crystal & space group & system & lab value & theory & remark & maximum zone-center phonon frequency (no LO-TO splitting) [cm^-1] \\
\hline
MgH4O2BrCl & Cm & - & - & GGA-PBEsol & without LO-TO splitting & 3436 \\
sinoite (disilicon dinitride oxide) & - & +2.25% shear deformation between [001] and [100] & - & r²SCAN & without LO-TO splitting & 1081 \\
TiNH & F-43m & on the lattice of ZrNH & - & GGA-PBEsol & without LO-TO splitting & 830 \\
PbCdBr2I2 & C2/m & +2.25% shear strain between [010] and [001] & - & PET-OMat-S+D3(BJ) (machine-learned potential) & without LO-TO splitting & 134 \\
GeF4 (tetrafluorogermane) & I-43m & external pressure of 3 GPa & - & LDA & without LO-TO splitting & 754 \\
CuScSe2 & Pmm2 & external pressure of 0.5 GPa & - & rVV10 & without LO-TO splitting & 283 \\
MgSe (magnesium selenide) & F-43m & keeping the MgPo lattice & - & HSE & without LO-TO splitting & 143 \\
Ca6GeO8 & Fm-3m & - & - & rigid-ion Morse (force field) & without LO-TO splitting & 682 \\
Mg6SSe2Te3 & Pm & (100) in-plane biaxial strain of -1.2% & - & GGA-PBEsol & without LO-TO splitting & 333 \\
ZrAg5Ga & P4/mmm & - & - & SevenNet-0 (machine-learned potential) & without LO-TO splitting & 175 \\
CoNi3 & I4/mmm & - & - & EAM (force field) & without LO-TO splitting & 319 \\
D022-MgAl3 & - & - & - & GGA-PBEsol & without LO-TO splitting & 304 \\
Mo2IrRh & P4/mmm & (001) in-plane biaxial strain of +1.6% & - & GGA-PBEsol & without LO-TO splitting & 193 \\
YRhSi & P4/nmm & - & - & HSE & without LO-TO splitting & 348 \\
Cu2Bi2O2SSe & P4mm & +1.2% axial strain in the [001] direction & - & HSE06+D3(BJ) & without LO-TO splitting & 460 \\
wurtz-stannite Ag2CdSiS4 & - & (010) in-plane biaxial strain of +0.8% & - & r²SCAN & without LO-TO splitting & 517 \\
CuBOSe & Cc & at 3 GPa & - & GGA-PBEsol & without LO-TO splitting & 1136 \\
Ge3Si3C2 & Pmm2 & - & - & GFN1-xTB (tight binding) & without LO-TO splitting & 511 \\
Mg2PbGePAs3 & P1 & keeping the Mg2SnPbPAs3 lattice & - & PET-OMAD-S (machine-learned potential) & without LO-TO splitting & 321 \\
Sn7Se5Te2 & R-3m & - & - & SevenNet-0 (machine-learned potential) & without LO-TO splitting & 155 \\
scheelite-type CaMoO4 & I41/a & +3% uniaxial strain along [110], other dimensions held & unstrained CaMoO4 (scheelite, I41/a): highest zone-centre phonon 880 cm⁻¹ (powder, Raman) & PET-OMAD-S (machine-learned potential) & without LO-TO splitting & 856 \\
InBi & P4/nmm & +2.25% shear strain between [100] and [001] & - & HSEsol & without LO-TO splitting & 132 \\
SnGe4 & Imma & ε_biax = +2.4% in the (100) plane, all other strains zero & - & GGA-PBEsol & without LO-TO splitting & 254 \\
IrCu3 & Pm-3m & - & - & LDA & without LO-TO splitting & 260 \\